Computed values

crystal	symmetry	experimental value	functional	average volume per atom [Å³/atom]
CaBiO2Br	No. 12	-	r2SCAN+rVV10	19.3
Ba2CdSe3	No. 62	volume = 30.79 Å³/atom (diffraction)	r2SCAN+rVV10	31.1
KBaCo2O4	No. 82	-	r2SCAN+U	15.0
FeNiP4	No. 4	-	r2SCAN+rVV10	13.1
KSnO2F	No. 51	-	r2SCAN	13.8
ordered Mg0.5Zn0.5Se	No. 122	-	r2SCAN+rVV10	24.2
KGaS2 (potassium thiogallate)	No. 122	-	PBE	26.3
AcOBr (actinium oxybromide)	No. 129	volume = 22.62 Å³/atom (diffraction)	r2SCAN+rVV10	23.0
Ta7Ga	No. 200	-	PBEsol	17.4
RbOCN (rubidium cyanate)	No. 36	-	r2SCAN	19.0
Sc2Ir3Al	No. 164	-	r2SCAN	15.5
NdAgTi2O6	No. 63	-	r2SCAN	11.5
HfSe	No. 194	-	PBE	19.4
Pd2Hg2In	No. 127	-	r2SCAN	19.4
Mn2SbTe	No. 187	-	r2SCAN	23.4
VNiP	No. 62	-	r2SCAN	11.5